Calculated properties

Q: What does r2SCAN+rVV10 give for Si at a substitutional site (Si_C) (site 1 of 2) in carbon (C) (space group #166) (1-in-64 replacement)?
A: The unit cell dimension a is 2.467 angstrom, the c lattice constant is 20.72 angstrom, the ⟨d_NN⟩ (dopant site, 3-fold coordination) is 1.735 angstrom and the ΔV_atom/V_atom is 2.025 %.

Task: estimate the r2SCAN result for Co₂Ni₈Zn (space group #12).
Answer: unit cell dimension a 12.64 angstrom, b lattice parameter 3.518 angstrom, c lattice constant 5.485 angstrom, density ρ 9.181 g/cm³, ⟨d_NN⟩ 2.440 angstrom and lattice parameter β (conventional cell) 104.4 deg

Task: estimate the r2SCAN result for CdZn₆S₇ (space group #5).
Answer: unit cell dimension a 12.19 angstrom, b lattice parameter 5.460 angstrom and c lattice constant 8.632 angstrom

Task: estimate the r2SCAN+rVV10 result for a Be substitutional on As (Be_As) (6-fold site) in alpha-arsenic telluride (space group #12) (1-in-12 replacement).
Answer: unit cell dimension a 14.75 angstrom, b lattice parameter 3.940 angstrom, c lattice constant 10.04 angstrom, ⟨d_NN⟩ (dopant site, 6-fold coordination) 2.794 angstrom and ΔV_atom/V_atom -0.844 %

Q: What does r2SCAN give for K₂CuNbS₄ (space group #70)?
A: The unit cell dimension a is 5.544 angstrom, the b lattice parameter is 13.19 angstrom, the c lattice constant is 23.22 angstrom, the density ρ is 2.838 g/cm³, the ⟨d_NN⟩ is 2.570 angstrom and the smallest interatomic separation is 2.288 angstrom.
When it is measured, a = 5.585, b = 13.132, c = 23.126 Å (diffraction, on the paper's own axes).

Task: estimate the PBEsol result for a Cr substitutional on vanadium (Cr_V) (site 3 of 3) in pentavanadium octasulfide (V₅S₈) (space group #12) (1-in-10 replacement).
Answer: unit cell dimension a 11.14 angstrom, b lattice parameter 6.519 angstrom, c lattice constant 7.740 angstrom, ⟨d_NN⟩ (dopant site, 6-fold coordination) 2.341 angstrom and ΔV_atom/V_atom -0.130 %

Task: estimate the HSE06 result for a N substitutional on S (N_S) in a sheet of Ga₂SeS (1-in-8 replacement).
Answer: unit cell dimension a 3.669 angstrom, b lattice parameter 6.347 angstrom, height difference Δz between the highest and lowest atoms 4.850 angstrom, ⟨d_NN⟩ (dopant site, 3-fold coordination) 1.941 angstrom and relative variation of the area per atom -1.523 %

Task: estimate the r2SCAN result for Zr₂Cu₂Zn (space group #127).
Answer: unit cell dimension a 6.878 angstrom and c lattice constant 3.573 angstrom

Task: estimate the r2SCAN result for Ga substituting for Ca (6-fold site) in Ca5Ir3O12 (space group P-62m) (1 in 10).
Answer: unit cell dimension a 9.312 angstrom, c lattice constant 3.180 angstrom, ⟨d_NN⟩ (dopant site, 6-fold coordination) 2.171 angstrom and ΔV_atom/V_atom -1.724 %

Q: What does PBEsol give for CeCuOS (space group #129)?
A: The unit cell dimension a is 3.837 angstrom, the c lattice constant is 8.327 angstrom, the density ρ is 6.821 g/cm³, the ⟨d_NN⟩ is 2.339 angstrom and the average distance from S to its 4 nearest neighbors is 2.375 angstrom.
Measurements on CeCuOS (P4/nmm) find a = 3.923, c = 8.348 Å (diffraction).

Q: What does r2SCAN give for Cu₃SbSe₄ (space group #25)?
A: The unit cell dimension a is 3.999 angstrom, the b lattice parameter is 8.109 angstrom, the c lattice constant is 5.640 angstrom, the density ρ is 5.705 g/cm³, the ⟨d_NN⟩ is 2.415 angstrom and the average distance from Sb to its 4 nearest neighbors is 2.698 angstrom.
As measured, Cu3SbSe4 (sphalerite) has a density of 6 g/cm³ (experimental).

Task: estimate the r2SCAN result for Cs₂PtP₂ (space group #63).
Answer: unit cell dimension a 6.862 angstrom, b lattice parameter 14.85 angstrom and c lattice constant 6.348 angstrom

Q: What does r2SCAN give for Au₆AgIn₃ (space group #11)?
A: The unit cell dimension a is 8.512 angstrom, the b lattice parameter is 4.642 angstrom, the c lattice constant is 10.51 angstrom, the density ρ is 13.44 g/cm³, the ⟨d_NN⟩ is 2.797 angstrom and the lattice parameter β (conventional cell) is 103.6 deg.

Task: estimate the r2SCAN result for a Cu substitutional on Hg (Cu_Hg) (next to 1 Cl and 1 P) in Hg₂PCl₂ (space group #12) (1-in-12 replacement).
Answer: unit cell dimension a 8.698 angstrom, b lattice parameter 8.031 angstrom, c lattice constant 7.610 angstrom, ⟨d_NN⟩ (dopant site, 2-fold coordination) 2.270 angstrom and ΔV_atom/V_atom -1.318 %

Task: estimate the r2SCAN result for a Mn substitutional on Cu (Mn_Cu) (next to 1 Al and 7 Zn) in Cu₆Zn₅Al (space group #12) (1-in-18 replacement).
Answer: unit cell dimension a 4.157 angstrom, b lattice parameter 12.48 angstrom, c lattice constant 5.835 angstrom, ⟨d_NN⟩ (dopant site, 8-fold coordination) 2.617 angstrom and ΔV_atom/V_atom 0.885 %

Task: estimate the HSE06+D3 result for ZrTeS₄ (space group #12).
Answer: unit cell dimension a 13.60 angstrom, b lattice parameter 3.707 angstrom, c lattice constant 6.531 angstrom, density ρ 3.975 g/cm³, ⟨d_NN⟩ 2.577 angstrom and lattice parameter β (conventional cell) 118.3 deg

Task: estimate the r2SCAN result for Cs2ZnSi (space group Cmcm).
Answer: unit cell dimension a 11.64 angstrom, b lattice parameter 7.878 angstrom and c lattice constant 6.651 angstrom

Q: What does r2SCAN give for MgZr₆Bi₂ (space group #189)?
A: The unit cell dimension a is 7.826 angstrom, the c lattice constant is 3.993 angstrom, the density ρ is 7.760 g/cm³, the ⟨d_NN⟩ is 2.937 angstrom and the smallest interatomic separation is 2.769 angstrom.

Task: estimate the HSE06 result for PbMn2Cl6 (space group P-31m).
Answer: unit cell dimension a 6.579 angstrom, c lattice constant 6.275 angstrom, density ρ 3.740 g/cm³, ⟨d_NN⟩ 2.587 angstrom and smallest interatomic separation 2.545 angstrom

Task: estimate the PBEsol result for a (100) film of HfVGa (about 9 Å thick (on the ordered crystal's own axes)).
Answer: unit cell dimension a 3.678 angstrom, b lattice parameter 7.251 angstrom, ⟨d_NN⟩ 2.585 angstrom and height difference Δz between the highest and lowest atoms 7.529 angstrom

Q: What does HSE06 give for CuGa2PS2 (space group I-4m2)?
A: The unit cell dimension a is 3.791 angstrom, the c lattice constant is 16.25 angstrom, the density ρ is 4.239 g/cm³, the ⟨d_NN⟩ is 2.326 angstrom and the average distance from S to its 4 nearest neighbors is 2.323 angstrom.

Q: What does r2SCAN give for Hg substituting for Al in Pt7Al (space group Fm-3m) (1 in 4)?
A: The unit cell dimension a is 7.869 angstrom, the ⟨d_NN⟩ (dopant site, 12-fold coordination) is 2.859 angstrom and the ΔV_atom/V_atom is 1.189 %.

Q: What does r2SCAN give for RbInTe (space group P21/m)?
A: The unit cell dimension a is 4.494 angstrom, the b lattice parameter is 5.509 angstrom, the c lattice constant is 9.893 angstrom, the density ρ is 4.567 g/cm³, the ⟨d_NN⟩ is 3.198 angstrom and the average distance from Te to its 2 nearest neighbors is 2.980 angstrom.

Q: What does PBEsol give for SnSSe (space group #5)?
A: The unit cell dimension a is 11.82 angstrom, the b lattice parameter is 5.891 angstrom and the c lattice constant is 5.719 angstrom.